Calculated properties

According to PBEsol, SbGaNAs in Pmm2 has a lowest optical-branch frequency at the BZ center (negative for an imaginary mode) of 83.60 cm-1.
At the PBE level, tetragonal YC2 in I4/mmm (-2% uniaxial strain along [001]) shows a lowest optical-branch frequency at the BZ center (negative for an imaginary mode) of 311.6 cm-1.
At the PBEsol level, LuCdGe in P63mc shows a lowest optical-branch frequency at the BZ center (negative for an imaginary mode) of 29.41 cm-1.
According to r2SCAN, AlB2-type MgB2 (under 5 GPa pressure) has a lowest optical-branch frequency at the BZ center (negative for an imaginary mode) of 360.2 cm-1, a phonon-induced electrical resistivity parallel to the basal plane at 300 K of 5.783 μΩ·cm, an e-ph resistivity at 300 K (I ∥ c) of 5.521 μΩ·cm, an EPC constant λ of 0.633 and an electron mean free path at 300 K of 20.55 nm. Measurements on MgB2 (AlB2 type, P6/mmm) at ambient pressure find a resistivity of 10 μΩ cm (300 K, clean sample). Measurements on MgB2 (P6/mmm) at ambient pressure find a resistivity of 16 μΩ cm (single crystal, 270 K, approximate) and an electron–phonon coupling constant of 0.89 (polycrystal, 87.7% dense, by McMillan's formula, McMillan formula with Tc = 39 K).